Computed values

YScSi₂O₇ (space group #5) by PBEsol (remark: without LO-TO splitting) → top optical phonon 1053 cm⁻¹
wurtzite GaN by HSE06 → calculated smallest direct gap 3.243 eV [experimental value: band gap 3.4 eV (wurtzite, at Γ)]
LiCl (space group P63mc) by PBE → bulk modulus 25 GPa [experimental value: LiCl (Fm-3m): bulk modulus 31.9 GPa (isothermal, static compression)]
α-NiS, +2% strain applied along the [1-100] axis by r2SCAN (remark: without LO-TO splitting) → top optical phonon 294 cm⁻¹ [experimental value: unstrained NiS (R3m): highest zone-centre phonon 370 cm⁻¹ (Raman)]
CsGaOSe (space group #25) by r²SCAN+D4 → density of states within about 0.2 eV of the Fermi level 0.118 states/eV per atom
KGeI₂Br (space group #123), at the lattice parameters of KCdI₂Br by PBEsol → mean distance to the nearest neighbour 3.057 Å, mean distance from the Ge site to its 6 nearest neighbours 2.860 Å
Be3ZnSSe3 (space group R3m) by PET-OMat-S (machine-learned potential) → shear modulus (Hill average) 45.28 GPa, Young's modulus (Hill average) 112.4 GPa, elastic constant C11 139.0 GPa, elastic constant C12 41.45 GPa, elastic constant C13 35.66 GPa, elastic constant C33 148.4 GPa
CdPbTe₂ (space group #156) by MACE-MPA-0 (machine-learned potential) → lowest optical phonon at the zone centre (negative if imaginary) 17.93 cm⁻¹
LaYBr₃Cl₃ (space group #174), ε_biax = +0.75% in the (0001) plane by PET-MAD-S 1.6 (machine-learned potential) → volume 28 Å³ per atom
CrSe₂ (space group #164), ε_biax = +1.5% in the (0001) plane by vdW-DF-cx → calculated band gap 0.0 eV [experimental value: CrSe2 (1H (trigonal prismatic) monolayer, P63/mmc): band gap 0.75 eV (monolayer, film, nanostructure, scanning tunneling spectroscopy)]
TiGe (space group #225) by r2SCAN → density of states within about 0.2 eV of the Fermi level 0.252 states/eV per atom, mean Fermi velocity 4.011 10⁵ m/s, shear modulus (Hill average) 35.00 GPa, Young's modulus (Hill average) 95.59 GPa, elastic constant C11 253.0 GPa, elastic constant C12 51.22 GPa
NiFe (space group #99), ε_biax = -0.5% in the (001) plane by PET-OMat-S (machine-learned potential) → energy relative to the unstrained cell 0.399 meV/atom, mean in-plane stress, positive in tension -1.164 GPa
Si₂CO₆ (space group #5), ε_biax = -1.5% in the (001) plane by LDA → mean electron mass 0.55 electron masses
ordered Zr₀.₂₅Ti₀.₇₅O₂ (space group #8), ε_biax = +2.4% in the (100) plane by LDA (remark: doubtful) → hole mass (harmonic mean over directions) 5.237 m_e
ordered Si₀.₅Ge₀.₅ (space group #187) by r2SCAN → volume 21 Å³ per atom
CaZn₂P₂ (space group #164) by PBEsol → volume 19 Å³ per atom [experimental value: volume 19.31 Å³/atom (diffraction)]
HgCr₂S₄ (space group #227), uniaxial [001] strain of -3%, laterally clamped by PBEsol → net moment 0.9 μB per atom [experimental value: unstrained HgCr2S4 (spinel, Fd-3m): saturation moment per atom 0.78 μB (in a saturating field, metamagnetic, spiral order in zero field)]
ZnSiO3 (space group Imm2), -1.2% uniaxial strain along [100] by SevenNet-l3i5+D3(BJ) (machine-learned potential) → volume 9 Å³ per atom [experimental value: unstrained ZnSiO3 (C2/c): volume 11.05 Å³/atom (diffraction)]
FeOCl-type ZrNBr, at the lattice parameters of ZrNI by HSE06@PBE → calculated band gap 3.1 eV
alpha-Si₃N₄ (space group #159), ε_biax = +1.5% in the (0001) plane by HSE06@PBE → calculated band gap 5.8 eV [experimental value: unstrained Si3N4 (P31c): optical gap 5.6 eV (powder, diffuse reflectance edge)]
Ta2Mo2CN3 (space group P4/mmm), at 8 GPa by LAK → density of states within about 0.2 eV of the Fermi level 0.566 states/eV per atom
MnFe₂Al (space group #139) by r2SCAN → largest spin moment on one atom 3.353 μB
Pt (space group #229) by SevenNet-l3i5 (machine-learned potential) → volume 16 Å³ per atom [experimental value: Pt (Fm-3m): volume 15.08 Å³/atom (diffraction)]
InTe, sheet by PBEsol → lowest optical phonon at the zone centre (negative if imaginary) 31.41 cm⁻¹
Hg₃STe₂ (space group #156), -0.75% strain applied along the [0001] axis by PBE+D3 → energy relative to the unstrained cell 0.284 meV/atom, uniaxial stress, positive in tension -0.366 GPa
La₂FeAlO₆ (space group #123) by CHGNet 0.3.0 (machine-learned potential) → bulk modulus 173 GPa
alpha-quartz GeO₂ (space group #154) by revPBE → mean electron mass 0.42 electron masses
ZrSiO₄ (space group #8) by LDA → calculated band gap 4.8 eV [experimental value: ZrSiO4 (amorphous): band gap 6.0 eV]
cubic perovskite BaSnO₃, uniaxial [001] strain of -1.5%, laterally clamped by PBE+SOC → calculated band gap 0.5 eV [experimental value: unstrained BaSnO3 (cubic perovskite, Pm-3m): band gap 2.97 eV (single crystal, 300 K, STEM-EELS)]
InGa₂N₃ (space group #186), +2% strain applied along the [11-20] axis by PBEsol → energy relative to the unstrained cell 3.110 meV/atom, uniaxial stress, positive in tension 4.164 GPa
ordered InAs₀.₂₅Sb₀.₇₅ (space group #65) by PBE → density of states within about 0.2 eV of the Fermi level 0.540 states/eV per atom
TaMo₇ (space group #10) by PBEsol+SOC → density of states within about 0.2 eV of the Fermi level 0.562 states/eV per atom